DFT results

Q: What does WC give for monoclinic CuAl3 in #12?
A: The density of states N(E) averaged over approximately EF ± 0.2 eV is 0.348 states/eV per atom and the Fermi velocity averaged over the Fermi surface is 11.01 10⁵ m/s.

Q: What does GGA-PBEsol give for tetragonal CaNi2O4 in #88 (+3.6% equibiaxial strain in (001), other strain components zero)?
A: The max. atomic spin moment ms is 0.651 μ_B, the E_strain is 19.12 meV atom⁻¹ and the ⟨σ∥⟩ (tension positive) is 7.586 GPa.

Task: estimate the GGA-PBEsol result for PbZnTe2 in P-4m2.
Answer: density ρ 6.080 g/cm³, average nearest-neighbor distance ⟨dNN⟩ 2.771 Å, lattice parameter a 4.495 Å, cell length c 7.135 Å and avg. NN distance at the Pb site (4 neighbors) 3.108 Å

Task: estimate the LDA result for 2H-tungsten diselenide in #194 ((0001) in-plane biaxial strain of +1.5%).
Answer: direction-averaged hole mass mh (harmonic mean) 0.751 mₑ
When WSe2 (single layer, P63/mmc) is measured, the hole mass is 0.54 m_e (monolayer, film, ARPES).

Q: What does GGA-PBEsol give for tetragonal ZrTaCu2 in #99 ((001) in-plane biaxial strain of +3%)?
A: The calculated bandgap energy is 0.00 eV.

Task: estimate the GGA-PBE result for rutile titanium dioxide in #136.
Answer: compression modulus 208 GPa
As measured, TiO2 (P42/mnm) has a bulk modulus of 206 GPa (rutile).

Task: estimate the PW91 result for orthorhombic TaWO4 in #65 (remark: doubtful: it includes the strain energy of another functional's geometry).
Answer: ΔEf -2.27 eV atom⁻¹

Q: What does PBE+U give for hexagonal EuCo3Ga2 in #191?
A: The lattice parameter a is 9.151 Å and the cell length c is 3.885 Å.

Task: estimate the GGA-PBEsol result for orthorhombic MoMn in #65 (uniaxial [100] strain of +1%, laterally clamped).
Answer: net spin moment 0.68 μB/atom

Task: estimate the r²SCAN result for monoclinic HfZr3N4 in #12 (uniaxial [100] strain of -3%, laterally clamped).
Answer: average nearest-neighbor distance ⟨dNN⟩ 2.234 Å, shortest Zr–X distance (X in the first shell) 2.256 Å and distance from Zr to its farthest first-shell neighbor 2.297 Å

Task: estimate the r²SCAN result for tetragonal Ga2Al2PAs3 in #115 (remark: doubtful).
Answer: me* 0.33 mₑ

Task: estimate the r²SCAN result for trigonal PbZnS2 in #156.
Answer: direction-averaged hole mass mh (harmonic mean) 0.581 mₑ

Q: What does r²SCAN give for CaCu5-type YCu5 in P6/mmm (-1.5% biaxial strain in the (0001) plane)?
A: The atomic volume is 14.3 Å3/atom.
In the lab, unstrained YCu5 (P6/mmm) shows a volume of 14.81 Å³/atom (diffraction).

Task: estimate the GGA-PBE result for a 2D slab of gallium telluride (biaxial strain ε∥ = +0.75%).
Answer: lowest zone-center optical phonon frequency (negative if imaginary) 43.30 cm⁻¹

Q: What does TPSS give for hexagonal LiRuN in #186 (remark: doubtful)?
A: The lowest zone-center optical phonon frequency (negative if imaginary) is 50.32 cm⁻¹.

Q: What does MACE-MPA-0 (machine-learned potential) give for cubic barium aluminum tantalate in #225 (R-3 before relaxation)?
A: The compression modulus is 160 GPa.

Task: estimate the PET-OMAD-S (machine-learned potential) result for trigonal In5GaAs6 in #157.
Answer: atomic volume 27.3 Å3/atom

Q: What does GW (G0W0 from PBE) give for ZrSe2 in P42/nmc?
A: The calculated minimum direct band gap is 1.081 eV.
As measured, ZrSe2 (P-3m1) has a smallest direct gap of 1.61 eV.

Q: What does PW91 give for tetragonal PbSi9 in #119?
A: The ΔEf is 0.14 eV atom⁻¹.

Q: What does PBE+D3(BJ) give for hexagonal TaMo3Se8 in #187 (remark: doubtful)?
A: The density of states N(E) averaged over approximately EF ± 0.4 eV is 0.199 states/eV per atom.

Task: estimate the rev-vdW-DF2 result for monoclinic W2MoSi6 in #12 ((010) in-plane biaxial strain of -1%).
Answer: calculated bandgap energy 0.00 eV

Q: What does MACE-MPA-0 (machine-learned potential) give for tetragonal CdZnO2 in #115 (at the lattice parameters of MgZnO2)?
A: The C11 is 255.7 GPa, the C12 is 205.5 GPa, the C13 is 226.1 GPa, the C33 is 209.0 GPa and the C44 is 0.77 GPa.

Q: What does GGA-PBE give for MnFe2Pt in P3m1 (on the lattice of MnFe2Co) (remark: doubtful)?
A: The average nearest-neighbor distance ⟨dNN⟩ is 2.346 Å and the avg. NN distance at the Pt site (12 neighbors) is 2.522 Å.

Task: estimate the LDA result for trigonal VWS2Se2 in #156 (remark: doubtful).
Answer: ΔEf -0.86 eV atom⁻¹